Q: What does HSE06, changed by as much as spin-orbit coupling changes PBE's give for anti-CdCl2-type cesium oxide (gap: HSE06, wavelength: 589, thickness: 500)?
A: The bandgap calculated with spin–orbit coupling (SOC) is 2.26 eV.
In the lab, it shows a band gap of 2.0 eV.

Task: estimate the r2SCAN+rVV10 result for MnICl (space group P3m1).
Answer: E_exf per unit area 12.9 meV Å⁻²

Task: estimate the DFT-PBE result for the (10-11) facet of ThGa2 (space group P6/mmm, No. 191).
Answer: γ_surf 1.08 J m-2

Task: estimate the DFT (r2SCAN) result for Th2NiC2 (space group I4/mmm, No. 139).
Answer: calculated electronic band gap 0.00 eV

Q: What does PBE hop and exchange barriers with kinetic Monte Carlo give for Cu deposited on +2%-strained Cu(100) at 325 K and 0.1 ML/s?
A: The fraction exchanged into the seed is 0.0 %.

Q: What does r2SCAN+rVV10 give for Ti2Rh (space group I4/mmm, No. 139)?
A: The volume is 15.1 Å³ per atom.

Q: What does DFT (r2SCAN) give for SmPdCu4 (space group R3m, No. 160)?
A: The volume is 15.2 Å³ per atom.

Q: What does our DFT code (r2SCAN) give for a crystal of GaSe grown at anion share 0.7 and a temperature of 575 °C, with cadmium doping of 10^18.5 per cm³?
A: The log₁₀ of the free-hole density nh in cm⁻³ is 17.85, the EA − EV is 0.124 eV, the log10 of the compensating charge concentration in cm⁻³ is 16.52 and the chemical potential excess over saturation is 0.416 eV.

Task: estimate the r2SCAN+rVV10 result for CaThPt3 (space group Cmmm) (no spin).
Answer: ρ_calc 13.34 g/cm3, energy of cohesion 6.53 eV atom⁻¹ and density of states at the Fermi level 0.314 per eV per atom

Q: What does DFT (r2SCAN) give for strontium lutetium oxide (space group Pnma, No. 62)?
A: The volume is 13.9 Å³ per atom.

Q: What does DFT-PBE give for the (1 0 0) facet of CePa3 (space group Pm-3m, No. 221)?
A: The γ_surf is 1.65 J m-2.

Task: estimate the DFT (r2SCAN) result for Ti2Ni2In (space group P4/mbm, No. 127).
Answer: net spin moment 0.00 μB/atom

Task: estimate the DFT (r2SCAN) result for lanthanum tantalate (space group C2/c, No. 15).
Answer: calculated smallest direct band-gap energy Eg,dir 4.76 eV

Q: What does Quantum ESPRESSO (PBE, equivalent core) give for the Si(O)–O–Si dimer capped with F (left) and CH3 (right) at a strain of +0.5%?
A: The O 1s BE shift is -0.42 eV and the Si 2p chemical shift for the right-hand atom is 1.19 eV.

Q: What does r2SCAN+rVV10 give for Ba4Ag3F11 (space group Immm, No. 71)?
A: The net spin moment is 0.00 μB/atom.

Task: estimate the r2SCAN+rVV10 result for orthorhombic cesium calcium iodide (space group Pnma, No. 62).
Answer: volume 44.6 Å³ per atom

Q: What does learned potential, on a structure that it relaxed and DFT didn't give for the (001) surface of LaMgIrSn2 (space group P4/nmm)?
A: The E_ads(C) (MLIP relaxation and energy) is 2.62 eV, the CH3 adsorption energy from relaxation with a machine-learned potential is 0.52 eV and the ΔE_ads(C) − ΔE_ads(CH3) (MLIP energies, MLIP-relaxed geometry) is 2.10 eV.

Task: estimate the DFT-PBE result for the H3C-Si-CH2-Si(O)(O)-F dimer configuration (ε = +1.5%).
Answer: strain and steric energy 0.92 eV per dimer and electron removal energy 4.57 eV

Task: estimate the DFT code (PBEsol) result for SiC: 4H-SiC with 2 Al and 1 C added, and 3 Si removed, in charge state −2, structure 9aaa5b.
Answer: E − E_start 0.01 eV

Task: estimate the TASK result for indium(I) bromide (space group Cmcm, No. 63).
Answer: calculated electronic band gap 1.92 eV
When it is measured, the band gap is 2.13 eV (an indirect exciton gap, at 2 K, by wavelength-modulated absorption, on a single crystal).

Task: estimate the DFT-PBE result for LaAu (space group Pnma, No. 62).
Answer: net spin moment 0.00 μB/atom

Task: estimate the DFT (r2SCAN) result for Ni4Tl2As3 (space group R3m, No. 160).
Answer: net spin moment 0.00 μB/atom

Task: estimate the hybrid DFT (HSE06) result for Ca(NH2)2 (space group C2/m).
Answer: calculated electronic band gap 4.11 eV

Task: estimate the r2SCAN+rVV10 result for Tl3SbO3 (space group P-3, No. 147).
Answer: net spin moment 0.00 μB/atom